Al1 As2 Ga1 in Pm
functional: DFT-PBEsol
formation energy: -0.36 eV per atom

Ag4 F7 Ni1 in F4̄3m
functional: PBE+U
formation energy: -1.46 eV per atom

Li2 Mo1 O6 Ti1 in P4/mmm
functional: DFT-PBE
formation energy: -2.24 eV per atom

Se4 Ta1 Y1 in P6̄m2
functional: r²SCAN+D3(BJ)
formation energy: -1.02 eV per atom

Ca2 Mg1 O6 Te1 in Fm3̄m
functional: SevenNet-l3i5 (machine-learned potential)
formation energy: -2.22 eV per atom

B5 N6 Sc1 in P3m1
functional: DFT (LDA)
remark: doubtful: it includes the strain energy of another functional's geometry
formation energy: -1.06 eV per atom

B2 RuAl in Pm-3m
functional: DFT (LDA)
formation energy: -0.65 eV per atom
measured: formation enthalpy = -109 kJ/mol, or -0.5649 eV/atom (calorimetry)

Cu1 Pd1 Sn8 in C222
functional: DFT-PBE
formation energy: -0.10 eV per atom